SrPd2P2 (I4/mmm): calculated and measured properties

Band gap
- expt.: 0 eV (a metal, no gap)
- calculated, r2SCAN+rVV10: 0.00 eV
- calculated, SOGGA: 0.00 eV
- calculated, DFT (PBE): 0.00 eV
- calculated, LDA (VWN): 0.00 eV
- calculated, HISS: 0.00 eV
- calculated, MS2: 0.00 eV
- calculated, DFT-LDA: 0.00 eV
- calculated, rev-vdW-DF2: 0.00 eV
- calculated, HSE06 hybrid DFT: 0.00 eV
- calculated, r2SCAN meta-GGA: 0.00 eV
- calculated, PBEsol+DMFT: 0.00 eV
- calculated, LAK: 0.00 eV
- calculated, optB88-vdW: 0.00 eV
- calculated, DFT (PBEsol): 0.00 eV